[r²SCAN] MoLa₂O₆ (P3̄m1, no. 164): V/N = 12.3 Å^3/atom [measured: MoLa2O6 (I-42m): volume = 14.85 Å³/atom (diffraction)]
[r²SCAN] Mo₄W₃Nb₂ (P3̄m1, no. 164): V/N = 16.2 Å^3/atom
[r²SCAN] tantalum nitride (P6̄m2, no. 187): V/N = 10.7 Å^3/atom [measured: TaN (P6/mmm): volume = 11.31 Å³/atom (diffraction)]
[r²SCAN] YTiN2 (Pnma): V/N = 12.0 Å^3/atom
[r²SCAN] NbTi₃O₈ (P2/m, no. 10): V/N = 10.8 Å^3/atom
[r²SCAN] MnTi₇HfB₁₈ (R3m, no. 160): V/N = 8.7 Å^3/atom
[r2SCANh] iodine pentoxide (P2₁/c, no. 14): V/N = 15.6 Å^3/atom
[r²SCAN] GeV2O4 (Fd-3m): V/N = 10.6 Å^3/atom
[r2SCAN+rVV10] Pd₃Nd₂Sb₄ (Pnma, no. 62): V/N = 23.5 Å^3/atom
[r2SCAN+rVV10] 1T-chromium ditelluride: V/N = 26.0 Å^3/atom
[r2SCAN+rVV10] Ag4PtSe3 (C2/c): V/N = 20.1 Å^3/atom
[r2SCAN+U] CuHfO3 (P63cm): V/N = 11.3 Å^3/atom